When a (11-20) film of TiS (about 11 Å thick, with O for the outermost S) is calculated with PW91, the density of states within about 0.2 eV of the Fermi level is 0.514 states/eV per atom. When the (112̄0) facet of gray antimony (Sb) (4.4 Å thick) is calculated with PBE, the work function is 4.31 eV. Experiment gives Sb (rhombohedral, R-3m) a work function of 4.6 eV. When a germanium-on-phosphorus substitution in Al₅PAs₄ in R3m (substituted fraction x = 1/4) is calculated with RPBE (remark: doubtful), the net spin moment of the cell is 0.496 μB and the largest spin moment on one atom is 0.098 μB. When a neutral Si vacancy in PbGeCSi in R3m (28-atom cell, from the pure elements) is calculated with r2SCAN (remark: doubtful: it includes the strain energy of another functional's geometry), the formation energy is 1.31 eV. When CaCoSi2O6 in C2/c is calculated with PBEsol, the lattice constant a is 9.871 Å, the lattice constant b is 8.839 Å and the lattice constant c is 5.187 Å. Experimentally, it has a = 9.806, b = 8.952, c = 5.245 Å (powder X-ray diffraction, on the paper's own axes). When the (0 0 1) Hf₂TaC₃ surface in I4/mmm (20.6 Å thick) is calculated with PBEsol (remark: doubtful: it includes the strain energy of another functional's geometry), the surface energy is 1.92 J/m². We ran r2SCAN on a 2D form of TaS₂ and found that its work function is 6.03 eV. We ran PET-MAD-S 1.6 (machine-learned potential) on Ta4CN3 in Fmm2 and found that its bulk modulus is 263 GPa. When the (11-20) surface of Be2YNbSi2 in P-3m1 (7.5 Å film) is calculated with PBE, the mean distance to the nearest neighbour is 2.368 Å, the distance between the film's outermost nuclei is 5.917 Å and the shortest distance between two atoms is 2.173 Å. When a neutral vacancy on the titanium sublattice in B1 TiC (in the titanium-rich limit, using a cell of 32 atoms) is calculated with r2SCAN+rVV10 (remark: doubtful: it includes the strain energy of another functional's geometry), the formation energy is 9.31 eV. We ran PBEsol on WMo2 in P-3m1 and found that its density of states within about 0.2 eV of the Fermi level is 0.555 states/eV per atom and its mean Fermi velocity is 7.614 10⁵ m/s. We ran r2SCAN+D3(BJ) on Te₅Se in C2 and found that its volume is 32.9 Å³ per atom. We ran PBE on SnGe₂O₆ in C2 and found that its mean distance from Ge to its 4 nearest neighbours is 1.771 Å. We ran PBEsol on RuPd₂NiGe₂ in P4̄m2 and found that its lattice constant a is 3.634 Å and its lattice constant c is 6.413 Å. When neutral cobalt on the silicon site (site 2 of 6) in Co₂PtNi₃Si₆ in Pm (vs. pure elements, 24 atoms/cell) is calculated with SevenNet-l3i5 (machine-learned potential), the formation energy is 0.65 eV. We ran r2SCAN on the (1 1 0) NiCu surface in C2/m (7.1 Å thick) and found that its net magnetic moment is 0.28 μB per atom. When a neutral vacancy on the gallium sublattice in Ga₂Al₂PAs₃ in P4̄m2 (biaxial ε∥ = +0.5%, (001) plane in the ordered lattice's basis, cell size 32 atoms, μi at pure-element values) is calculated with LDA (remark: doubtful: it includes the strain energy of another functional's geometry), the formation energy is 3.66 eV. When a boron-on-nitrogen substitution (next to 6 W) in W₃MoN₄ in Cm (substituted fraction x = 1/12) is calculated with PBEsol (remark: doubtful: it includes the strain energy of another functional's geometry), the substitution energy is -0.87 eV. We ran LDA on Tl₂TiF₆ in P3̄m1 and found that its formation energy is -2.91 eV per atom. When ZnAl2O4 spinel in Fd-3m is calculated with PBE, the lattice constant a is 8.177 Å. As measured, ZnAl2O4 (Fd-3m) has a = 8.09 Å (spinel). When neutral arsenic on the tungsten site in WMoP₂As₂ in Cm (vs. pure elements, 36 atoms/cell) is calculated with PET-OMAD-S (machine-learned potential), the formation energy is 2.64 eV. We ran LDA on chalcopyrite MgSnAs₂ in I4̄2d and found that its calculated smallest direct gap is 0.257 eV. We ran LDA on the (1 1 0) MnAu₄ surface in I4/m (9.1 Å thick) and found that its density of states within about 0.2 eV of the Fermi level is 0.357 states/eV per atom, its spin polarisation near the Fermi level is -24.17 % and its largest spin moment on one atom is 3.861 μB. When neutral indium on the aluminum site (site 2 of 2) in ScInAl₂O₆ in R3 (vs. pure elements, 40 atoms/cell) is calculated with LDA (remark: doubtful: it includes the strain energy of another functional's geometry), the formation energy is 4.53 eV.